First-principles data

Mo3 N6 Ta1 W2 (space group #156) by rSCAN -> calculated bandgap energy 0.0 eV
Cu1 La1 S1 Te1 (space group #14) by DFT (PBEsol) -> me* 0.26 m_0
YCd4SbO4 (space group P4/mmm), at 5 GPa by DFT (PBE) -> cell volume per atom 17 Å³/atom
Hf1 N5 Nb2 Zr2 (space group #160), (0001)-plane biaxial strain: -1.6% by DFT (PBE) (remark: doubtful) -> E_strained − E_unstrained 7.839 meV per atom
ordered Ge0.625Si0.375 (space group #8), +4.5% [100] uniaxial strain by DFT (PBE) (remark: doubtful: the gap is so narrow that the bands may be crossed or inverted) -> calculated minimum vertical band gap 0.478 eV
Al3 Ni1 Pd1 Y1 (space group #194) by DFT (PBEsol) -> cell volume per atom 16 Å³/atom
GaB4P5 (space group Cm), +3.6% shear strain between [001] and [010] by DFT (PBE) -> me* 0.33 m_0
selenium (Se) (space group #152) by PET-OMat-S+D3(BJ) (machine-learned potential) (remark: without LO-TO splitting) -> ω_max(Γ) 208 cm-1; vs lab value: highest zone-centre phonon = 237 cm⁻¹ (trigonal, A1 mode, Raman scattering)
cubic SrVO3, in the ferromagnetic phase by DFT (PBE) -> lattice constant a 3.859 Å, volumetric mass density 5.391 g cm⁻³, mean nearest-neighbour (NN) spacing 2.089 Å; vs lab value: SrVO3 (Pm-3m): a = 3.85 Å (polycrystal, 80% dense, 295 K, powder X-ray diffraction)
Ag3 Cu3 N2 (space group #115), -0.75% [110] uniaxial strain by DFT (LDA) -> harmonic mean of the directional hole effective masses 0.254 m_0
Mg2ZnO3 (space group I4/mmm), +1.5% biaxial strain in the (001) plane by DFT (PBEsol) -> E_strained − E_unstrained 3.566 meV per atom, mean biaxial stress (tension positive) 4.117 GPa
F2 Hf1 N2 Sn1 (space group #115) by DFT (PBEsol) -> frequency of the lowest Γ-point optical mode (negative values denote imaginary frequencies) 88.12 cm-1, ⟨ε∞⟩ 6.172, long-wavelength index of refraction (isotropic average) 2.484
Nb1 S1 Se1 (space group #160), lattice fixed to that of MoSSe by DFT (LDA) -> DOS within ~0.2 eV of EF 0.830 states/eV per atom, ⟨vF⟩ 2.554 10⁵ m/s
Co1 Cu1 Nb6 (space group #200) by DFT (PBEsol) -> volumetric mass density 8.837 g cm⁻³, mean nearest-neighbour (NN) spacing 2.566 Å, lattice constant a 5.037 Å, mean distance d_avg of the 14 nearest atoms from the Nb site 2.927 Å
Co1 Pd1 Si2 (space group #4) by DFT (PBEsol) -> DOS within ~0.2 eV of EF 0.419 states/eV per atom
Ba2 F12 Ge1 Sn1 (space group #12) by DFT (PBEsol) -> me* 0.67 m_0